DFT results

Ge2NbSi2Ti (C2); DFT-PBEsol; energy of formation: -0.55 eV per atom
ordered In0.5GaAl0.5O3 (R3); r2SCAN+rVV10; energy of formation: -2.35 eV per atom
Pb2TeS (R-3m); DFT-PBEsol; energy of formation: -0.44 eV per atom
titanium nitride (Ti3N2) (R-3c); PET-OMat-S (machine-learned potential); energy of formation: -1.51 eV per atom
Rb-Li-La compound RbLi4La (P6/mmm); DFT-PBEsol; energy of formation: 0.23 eV per atom
MgTe (F-43m); DFT-r2SCAN; energy of formation: -1.06 eV per atom [measured: MgTe (phase not stated): formation enthalpy = -50 kcal/mol (298 K)]
ZrSn2SiO8 (Cm); DFT-PBE; energy of formation: -2.12 eV per atom
sinoite (disilicon dinitride oxide); DFT-PBEsol (remark: doubtful: it includes the strain energy of another functional's geometry); energy of formation: -1.77 eV per atom [measured: formation enthalpy = -888 kJ/mol (powder, 298.15 K, Knudsen-cell mass spectrometry)]
zirconium titanium nitride (ZrTiN) (Cmmm); DFT-PBE; energy of formation: -1.27 eV per atom
NiCuSe2S2 (P2/m); SevenNet-l3i5 (machine-learned potential); energy of formation: -0.15 eV per atom
TlIn2I3, sheet; DFT-PBEsol (remark: doubtful: it includes the strain energy of another functional's geometry); energy of formation: -0.54 eV per atom
yttrium scandium indium nitride (YScIn2N4) (Pmm2); DFT-PBE; energy of formation: -0.73 eV per atom